Computed values

Compound & Symmetry & Case & Method & Remark & Result & measured \\
\hline
intermetallic Fe$_2$Pt$_3$MnNi$_2$ & Pmm2 & - & GGA-PBEsol & not the ground state & ρ$_{calc}$ 14.06 g/cm³; average nearest-neighbour interatomic distance 2.572 angstrom; a 3.650 angstrom; length of lattice vector b 3.738 angstrom; lattice parameter c 7.527 angstrom; Mn-site bond length averaged over the 12 nearest neighbours 2.647 angstrom & - \\
Mg3P2 & P-3m1 & - & r2SCAN meta-GGA & - & ρ$_{calc}$ 2.316 g/cm³; average nearest-neighbour interatomic distance 2.578 angstrom; a 4.136 angstrom; lattice parameter c 6.528 angstrom; P-site bond length averaged over the 7 nearest neighbours 2.675 angstrom & Mg3P2 (anti-Mn2O3 type, Ia-3): density = 2.06 g/cm³ (298 K) \\
intermetallic AgCu$_2$In & F$\bar{4}$3m & - & r2SCAN meta-GGA & - & ρ$_{calc}$ 9.374 g/cm³; average nearest-neighbour interatomic distance 2.720 angstrom; a 6.281 angstrom; In-site bond length averaged over the 8 nearest neighbours 2.720 angstrom & - \\
intermetallic TiTa & Cmmm & - & GGA-PBE & - & ρ$_{calc}$ 10.74 g/cm³; average nearest-neighbour interatomic distance 2.842 angstrom; a 3.286 angstrom; length of lattice vector b 4.642 angstrom; lattice parameter c 4.638 angstrom; Ta-site bond length averaged over the 8 nearest neighbours 2.843 angstrom & - \\
titanium tin niobium selenide TiSnNbSe$_6$ & Cm & - & PBE+D3(BJ) & - & ρ$_{calc}$ 6.010 g/cm³; average nearest-neighbour interatomic distance 2.587 angstrom; a 19.35 angstrom; length of lattice vector b 3.565 angstrom; lattice parameter c 5.873 angstrom; lattice angle β of the conventional cell 90.99 degrees & - \\
hafnium zirconium selenide HfZr$_2$Se$_6$ & Immm & - & GGA-PBEsol & - & ρ$_{calc}$ 6.838 g/cm³; average nearest-neighbour interatomic distance 2.741 angstrom; a 4.915 angstrom; length of lattice vector b 6.613 angstrom; lattice parameter c 12.47 angstrom; Se-site bond length averaged over the 4 nearest neighbours 2.816 angstrom & - \\
Mg4SSeTe2 & Pm & - & GGA-PBEsol & - & ρ$_{calc}$ 3.373 g/cm³; average nearest-neighbour interatomic distance 2.565 angstrom; a 7.014 angstrom; length of lattice vector b 4.332 angstrom; lattice parameter c 7.509 angstrom; lattice angle β of the conventional cell 90.01 degrees & - \\
Al2PAs & P-4m2 & - & DFT-LDA & - & ρ$_{calc}$ 3.118 g/cm³; average nearest-neighbour interatomic distance 2.387 angstrom; a 3.919 angstrom; lattice parameter c 5.542 angstrom; Al-site bond length averaged over the 4 nearest neighbours 2.400 angstrom & - \\
intermetallic Ni$_3$Pt & Imm2 & - & GGA-PBEsol & - & ρ$_{calc}$ 13.10 g/cm³; average nearest-neighbour interatomic distance 2.515 angstrom; a 2.615 angstrom; length of lattice vector b 8.266 angstrom; lattice parameter c 4.353 angstrom; Ni-site bond length averaged over the 12 nearest neighbours 2.552 angstrom & - \\
Pb$_2$SbPO$_6$ & Pmm2 & - & GGA-PBEsol & - & ρ$_{calc}$ 7.520 g/cm³; average nearest-neighbour interatomic distance 1.927 angstrom; a 4.113 angstrom; length of lattice vector b 7.304 angstrom; lattice parameter c 4.874 angstrom; P-site bond length averaged over the 5 nearest neighbours 1.762 angstrom & - \\
Te$_8$O & C2 & - & GGA-PBEsol & - & ρ$_{calc}$ 6.592 g/cm³; average nearest-neighbour interatomic distance 2.614 angstrom; a 7.396 angstrom; length of lattice vector b 4.298 angstrom; lattice parameter c 16.43 angstrom; lattice angle β of the conventional cell 91.08 degrees & - \\
barium calcium tungsten sulfide Ba$_2$CaWS$_6$ & I4/m & - & GGA-PBEsol & - & ρ$_{calc}$ 4.747 g/cm³; average nearest-neighbour interatomic distance 2.551 angstrom; a 6.868 angstrom; lattice parameter c 10.25 angstrom; first-shell ⟨d⟩ at the S site 2.371 angstrom & - \\
LaScAl2O6 & I-42m & - & GGA-PBE & - & ρ$_{calc}$ 5.318 g/cm³; average nearest-neighbour interatomic distance 1.989 angstrom; a 5.275 angstrom; lattice parameter c 7.491 angstrom; Sc-site bond length averaged over the 4 nearest neighbours 2.190 angstrom & - \\
ordered Mg$_{0.25}$Zn$_{0.75}$Se & Pm & - & GGA-PBEsol & - & ρ$_{calc}$ 4.765 g/cm³; average nearest-neighbour interatomic distance 2.454 angstrom; a 6.617 angstrom; length of lattice vector b 4.032 angstrom; lattice parameter c 7.006 angstrom; lattice angle β of the conventional cell 90.03 degrees & - \\
thallium indium telluride TlInTe$_3$ & R3m & - & PBE+D3(BJ) & - & ρ$_{calc}$ 7.720 g/cm³; average nearest-neighbour interatomic distance 2.996 angstrom; a 4.351 angstrom; lattice parameter c 27.63 angstrom; first-shell ⟨d⟩ at the Te site 3.062 angstrom & - \\
titania & P6$_2$22 & - & GGA-PBE & - & ρ$_{calc}$ 2.192 g/cm³; a 5.756 angstrom; lattice parameter c 6.324 angstrom & TiO2 (α): density = 4.14 g/cm³ \\
WSiC$_2$ & R3m & - & GGA-PBE & - & ρ$_{calc}$ 8.328 g/cm³; average nearest-neighbour interatomic distance 1.939 angstrom; a 3.109 angstrom; lattice parameter c 16.86 angstrom; W-site bond length averaged over the 4 nearest neighbours 2.063 angstrom & - \\
A15 Nb$_3$Sb & - & ε$_{biax}$ = +1.6% in the (001) plane & GGA-PBEsol & - & ρ$_{calc}$ 9.078 g/cm³; average nearest-neighbour interatomic distance 2.698 angstrom; distance from niobium to the closest atom in its first coordination shell 2.590 angstrom; longest Nb bond length in the first coordination shell 3.246 angstrom; lattice strain Δd/d$_0$ of the (001) planes -1.062 % & unstrained Nb3Sb (β-W, Pm-3n): density = 9.126 g/cm³ \\
intermetallic MoSn$_2$ & I4/mmm & - & GGA-PBEsol & - & ρ$_{calc}$ 9.658 g/cm³; average nearest-neighbour interatomic distance 2.879 angstrom; a 3.564 angstrom; lattice parameter c 9.026 angstrom; Sn-site bond length averaged over the 10 nearest neighbours 2.958 angstrom & - \\
cadmium mercury selenide CdHg$_2$Se$_3$ & Cm & - & GGA-PBEsol & - & ρ$_{calc}$ 7.235 g/cm³; average nearest-neighbour interatomic distance 2.645 angstrom; a 7.502 angstrom; length of lattice vector b 12.99 angstrom; lattice parameter c 7.498 angstrom; lattice angle β of the conventional cell 109.5 degrees & - \\
tantalum niobium germanide TaNbGe & P3m1 & - & GGA-PBE & - & ρ$_{calc}$ 10.44 g/cm³; average nearest-neighbour interatomic distance 2.651 angstrom; a 3.343 angstrom; lattice parameter c 5.693 angstrom; Ge-site bond length averaged over the 6 nearest neighbours 2.653 angstrom & - \\
B2 ruthenium aluminide & - & ε$_{biax}$ = -1% in the (001) plane & GGA-PBEsol & - & ρ$_{calc}$ 8.145 g/cm³; average nearest-neighbour interatomic distance 2.569 angstrom; distance from aluminum to the closest atom in its first coordination shell 2.569 angstrom; longest Al bond length in the first coordination shell 2.569 angstrom; lattice strain Δd/d$_0$ of the (001) planes 1.022 % & unstrained RuAl (B2, Pm-3m): density = 7.95 g/cm³ \\
antifluorite potassium telluride & - & - & GGA-PBE & - & ρ$_{calc}$ 2.478 g/cm³; average nearest-neighbour interatomic distance 3.551 angstrom; a 8.201 angstrom; Te-site bond length averaged over the 8 nearest neighbours 3.551 angstrom & density = 2.52 g/cm³ (fluorite, pycnometric), a = 8.168 Å (antifluorite) \\
hafnium titanium copper germanide HfTiCu$_2$Ge$_2$ & Cmcm & - & GGA-PBEsol & - & ρ$_{calc}$ 9.231 g/cm³; average nearest-neighbour interatomic distance 2.550 angstrom; a 5.209 angstrom; length of lattice vector b 13.23 angstrom; lattice parameter c 5.207 angstrom & - \\
Cs$_2$Pb$_2$Br$_3$I$_3$ & Pmmm & - & GGA-PBE & - & ρ$_{calc}$ 4.500 g/cm³; average nearest-neighbour interatomic distance 3.318 angstrom; a 5.986 angstrom; length of lattice vector b 6.241 angstrom; lattice parameter c 12.85 angstrom; Pb-site bond length averaged over the 6 nearest neighbours 3.108 angstrom & - \\
face-centered cubic iridium & - & - & GGA-PBEsol & - & ρ$_{calc}$ 22.74 g/cm³; average nearest-neighbour interatomic distance 2.708 angstrom; a 3.829 angstrom; Ir-site bond length averaged over the 12 nearest neighbours 2.708 angstrom & density = 22420 kg/m³ (fcc, 290 K), a = 3.839 Å \\
BaMnO3 & P63mc & spins alternating (0001) planes & GGA-PBEsol & - & ρ$_{calc}$ 6.098 g/cm³; average nearest-neighbour interatomic distance 2.078 angstrom & BaMnO3 (α, BaNiO3 type, P63mc): density = 6.06 g/cm³ (pycnometry) \\
barium aluminum tin oxide BaAl$_2$SnO$_6$ & R32 & - & GGA-PBEsol & - & ρ$_{calc}$ 6.090 g/cm³; average nearest-neighbour interatomic distance 2.002 angstrom; a 5.353 angstrom; lattice parameter c 13.38 angstrom; Sn-site bond length averaged over the 3 nearest neighbours 2.060 angstrom & - \\
Nb2TiVS8 & C2/m & - & GGA-PBEsol & - & ρ$_{calc}$ 4.179 g/cm³; average nearest-neighbour interatomic distance 2.359 angstrom; a 10.78 angstrom; length of lattice vector b 6.538 angstrom; lattice parameter c 6.101 angstrom; lattice angle β of the conventional cell 90.59 degrees & - \\
TiPtS2Se2 & P2/m & - & PBE+D3(BJ) & - & ρ$_{calc}$ 6.521 g/cm³; average nearest-neighbour interatomic distance 2.456 angstrom; a 5.680 angstrom; length of lattice vector b 3.544 angstrom; lattice parameter c 5.898 angstrom; lattice angle β of the conventional cell 94.18 degrees & - \\
Ti$_3$CN$_2$ & Cmcm & - & r2SCAN meta-GGA & - & ρ$_{calc}$ 5.226 g/cm³; average nearest-neighbour interatomic distance 2.119 angstrom; a 4.262 angstrom; length of lattice vector b 12.83 angstrom; lattice parameter c 4.267 angstrom & - \\
intermetallic TiWTa$_2$ & C2/m & C2/m configuration, 67% heteroatomic pairs & GGA-PBEsol & - & ρ$_{calc}$ 14.74 g/cm³; average nearest-neighbour interatomic distance 2.789 angstrom; a 6.434 angstrom; length of lattice vector b 9.118 angstrom; lattice parameter c 5.578 angstrom; lattice angle β of the conventional cell 125.2 degrees & - \\